DFT results

| Compound | Symmetry | Case | Functional | Remark | Result | experiment |
|---|---|---|---|---|---|---|
| TlGaAlP₃ | Imm2 | (010) surface, 6.0 Å film | HSE06@PBE | - | calculated Eg^dir 1.565 eV | - |
| Cs₂Zn₂B₂AsP₃O₁₆ | P1 | - | LDA | - | atomic volume 13.9 A^3/atom | - |
| RuIr | P-6m2 | - | PBE | - | atomic volume 14.1 A^3/atom | - |
| BaCd2CTe | P3m1 | I substituting for Te, 1 in 6 | PBE+D3(BJ) | doubtful | net spin magnetic moment per cell 0.468 μB; largest on-site spin moment 0.019 μB | - |
| WC-type MoN | - | (11-20) surface, 7.2 Å film | PBEsol | doubtful: it includes the strain energy of another functional's geometry | surface energy σ 2.28 J m-2 | - |
| Sn3SSe5 | P31m | - | LDA | - | calculated electronic band gap 0.61 eV | Sn3SSe5 (alloy, P-3m1): optical gap 1.41 eV (300 K, piezoreflectance) |
| Hf₂CSi | Imm2 | (100) surface, 7.7 Å film | r²SCAN | - | surface energy σ 1.84 J m-2 | - |
| Mn₃NiTi₂O₈ | R-3m | - | rigid-ion Morse (force field) | not the ground state | B0 141 GPa | - |
| InAlGa₂P₄ | Cm | (010) surface, 4.0 Å film | PBE+D3(BJ) | doubtful: it includes the strain energy of another functional's geometry | surface energy σ 0.75 J m-2 | - |
| Au | I4/mmm | (001) surface, 8.6 Å film | MACE-MPA-0 (machine-learned potential) | - | surface energy σ 1.07 J m-2 | Au (fcc, Fm-3m): mean surface energy 1.4 J/m² (solid surface tension) |
| KI | Pm-3m | (110) surface, 15.4 Å film | PBE | - | EA 2.00 eV | KI (Fm-3m): electron affinity 1.1 eV |
| layered hexagonal AlN | P6₃/mmc | (0001) surface, 18.8 Å film | HSE06@PBE | - | EA 1.64 eV | AlN (wurtzite, P63mc): electron affinity 1.9 eV (298 K) |
| NbMoS₄ | Cm | - | r2SCAN+D3(BJ) | - | cell parameter a 12.16 Å; lattice parameter b 3.260 Å; lattice constant c 5.659 Å; density 4.751 g/cc; average nearest-neighbor distance 2.419 Å; interaxial angle β in the conventional cell 99.05 deg | - |
| ScAsSe2Te | R3m | - | r2SCAN+D3(BJ) | - | cell parameter a 3.885 Å; lattice constant c 28.45 Å; density 5.433 g/cc; average nearest-neighbor distance 2.722 Å; average distance d_avg from As to the 6 nearest atoms 2.766 Å | - |
| Hf3SnS4Se2Te2 | - | sheet | HSE03 | doubtful: the step to a band edge, which was taken from another method's bands, may not hold here | calculated electronic band gap 0.00 eV | - |
| SiGe | R-3m | In substituting for Si, 1 in 14 | GFN1-xTB (tight binding) | - | calculated energy gap between occupied and unoccupied states 0.000 eV | - |